DFT results

| compound | space group | case | functional | remark | result | experiment |
|---|---|---|---|---|---|---|
| SnPbSSe | Pmm2 | +1.5% [010]/[100] shear strain | r2SCAN meta-GGA | - | softest optical mode frequency at q = 0 (negative if unstable) -37.00 cm^-1 | - |
| CdHgSeTe | R3m | with the lattice vectors of HgZnSeTe | MACE-MPA-0 (machine-learned potential) | - | softest optical mode frequency at q = 0 (negative if unstable) 17.12 cm^-1 | - |
| TiPd2Cd | P4/mmm | - | MACE-MPA-0 (machine-learned potential) | - | softest optical mode frequency at q = 0 (negative if unstable) 83.02 cm^-1 | - |
| hafnium germanate | P$\bar{4}$m2 | - | MACE-MPA-0 (machine-learned potential) | - | softest optical mode frequency at q = 0 (negative if unstable) 37.35 cm^-1 | - |
| titanium orthosilicate | Cmmm | - | SevenNet-0 (machine-learned potential) | - | softest optical mode frequency at q = 0 (negative if unstable) 163.3 cm^-1 | - |
| ZrHf5C6 | C2/m | - | MACE-MPA-0 (machine-learned potential) | - | softest optical mode frequency at q = 0 (negative if unstable) 138.7 cm^-1 | - |
| CdGeBr$_{6}$ | R3 | - | PET-OMAD-S+D3(BJ) (machine-learned potential) | - | softest optical mode frequency at q = 0 (negative if unstable) 45.92 cm^-1 | - |
| Fe2CoPt | Pmmm | - | PET-OMat-S (machine-learned potential) | doubtful: it relaxed to a cell whose proportions differ from the given one's by over 8% | softest optical mode frequency at q = 0 (negative if unstable) 122.6 cm^-1 | - |
| NiIr$_{11}$ | P$\bar{6}$m2 | - | DFT (PBE) | - | softest optical mode frequency at q = 0 (negative if unstable) 24.38 cm^-1 | - |
| 4H-SiC | P63mc | +1% uniaxial strain along [0001] | r2SCAN meta-GGA | - | softest optical mode frequency at q = 0 (negative if unstable) 199.8 cm^-1; average ε$_{∞}$ 6.648; static refractive index n(0) averaged over directions 2.578; extraordinary minus ordinary refractive index 0.065 | SiC (4-layer polytype, P63mc): size of the birefringence 0.0543 (doped, at 584 nm, interference fringes in a prism); unstrained SiC (4H, P63mc): electronic permittivity 6.78 (along c), refractive index 2.7 (298 K) |
| NaRbSe | F$\bar{4}$3m | - | MACE-MPA-0 (machine-learned potential) | - | softest optical mode frequency at q = 0 (negative if unstable) 95.50 cm^-1 | - |
| Pb2SSe | R-3m | +4.5% biaxial strain in the (0001) plane, other dimensions held | DFT (PBE) | - | softest optical mode frequency at q = 0 (negative if unstable) -66.77 cm^-1 | - |
| GeSi$_{3}$O$_{8}$ | C2/m | (001) in-plane biaxial strain of -1.6% | rigid-ion Morse (force field) | - | softest optical mode frequency at q = 0 (negative if unstable) 207.6 cm^-1 | - |
| graphite (C) | P63/mmc | +2.25% shear strain between [1-100] and [11-20] | rVV10 | - | softest optical mode frequency at q = 0 (negative if unstable) 40.20 cm^-1 | - |
| Y2Zr3Al3 | Amm2 | - | SevenNet-0 (machine-learned potential) | - | softest optical mode frequency at q = 0 (negative if unstable) 57.12 cm^-1 | - |
| AlGaSb$_{2}$ | P$\bar{4}$m2 | -3% biaxial strain in (001), no Poisson relaxation | RPBE | - | softest optical mode frequency at q = 0 (negative if unstable) 56.23 cm^-1 | - |
| Li$_{3}$AgSe$_{2}$ | Cmme | - | PET-OMat-S (machine-learned potential) | - | softest optical mode frequency at q = 0 (negative if unstable) -77.40 cm^-1 | - |
| HfAl$_{2}$CaO$_{6}$ | P4/mmm | P = 6 GPa | PET-OMAD-S (machine-learned potential) | - | softest optical mode frequency at q = 0 (negative if unstable) -211.8 cm^-1 | - |
| ZnMg$_{2}$O$_{3}$ | P$\bar{3}$m1 | uniaxial strain ∥ [0001]: +2% | rigid-ion Morse (force field) | - | softest optical mode frequency at q = 0 (negative if unstable) 149.9 cm^-1 | - |
| PbYPS | P4/mmm | (001) in-plane biaxial strain of -1.5% | MACE-MPA-0 (machine-learned potential) | - | softest optical mode frequency at q = 0 (negative if unstable) 59.14 cm^-1 | - |
| In$_{2}$TeSe | - | freestanding sheet, +2% in-plane biaxial strain | PBE+D3(BJ) | - | softest optical mode frequency at q = 0 (negative if unstable) 26.89 cm^-1 | - |
| scheelite SrWO4 | I41/a | at 4 GPa | DFT (PBE) | - | softest optical mode frequency at q = 0 (negative if unstable) 72.68 cm^-1 | - |
| Rb$_{5}$Cl$_{4}$I | P4/mmm | P = 1 GPa | DFT (PBE) | - | softest optical mode frequency at q = 0 (negative if unstable) -40.09 cm^-1 | - |
| Cu$_{3}$Mg$_{2}$O$_{5}$ | R3m | - | MACE-MPA-0 (machine-learned potential) | - | softest optical mode frequency at q = 0 (negative if unstable) 38.90 cm^-1 | - |